## AlB3N4 in R3m, at 1.5 GPa
LAK results
effective mass of electrons: 0.48 m0

## AlInO3 in P63/mmc, hexagonal
PBE0 results
theoretical minimum vertical band gap: 4.817 eV

## alpha-NaOH in Cmcm
PBEsol+D3 results
average volume per atom: 9.8 A^3/atom
experiment: NaOH (P21/m): volume = 10.98 Å³/atom (diffraction)

## Mn3Ni2Pd2 in R3m, rhombohedral
GGA-PBE results
remark: not the ground state; doubtful
DOS within ~0.2 eV of EF: 1.461 states/eV per atom
spin polarisation near the Fermi level: -40.62 %
largest atomic spin magnetic moment: 2.352 μ_B

## W2Se3Te in Imm2, -3.6% biaxial strain in the (010) plane, other dimensions held
PBE+D3(BJ) results
directional harmonic mean hole mass ⟨1/mh*⟩⁻¹: 0.872 m0
strain energy per atom: 40.42 meV atom⁻¹
⟨σ∥⟩ (tension positive): -9.187 GPa

## CdCoMnO4 in Pmmn, orthorhombic
r²SCAN results
theoretical gap between occupied and unoccupied bands at the sampled k-points (may overestimate the band gap, reported as 0 below 0.1 eV): 0.00 eV

## GeSi3TaTi in C2, monoclinic, at 6 GPa
PET-OMat-S (machine-learned potential) results
average volume per atom: 14.4 A^3/atom

## Ge2Si3 in Cm, -3% biaxial strain in the (010) plane
Tersoff (force field) results
average volume per atom: 20.1 A^3/atom

## ordered W0.25Mo0.75Se0.5Te1.5 in P3m1, trigonal
HSE06@PBE results
remark: doubtful: the step to a band edge, which was taken from another method's bands, may not hold here
theoretical minimum vertical band gap: 1.285 eV

## vanadium dioxide(R)
DFT-LDA results
average volume per atom: 9.3 A^3/atom
experiment: volume = 9.77 Å³/atom (diffraction)

## Si8Ti3V in Cm, monoclinic
PET-OMat-S (machine-learned potential) results
ΔHf: -0.49 eV/atom

## Ni5CuSb2 in Amm2
MACE-MPA-0 (machine-learned potential) results
wavenumber of the lowest-lying optical phonon at the Brillouin zone centre (negative if imaginary): 84.60 cm^-1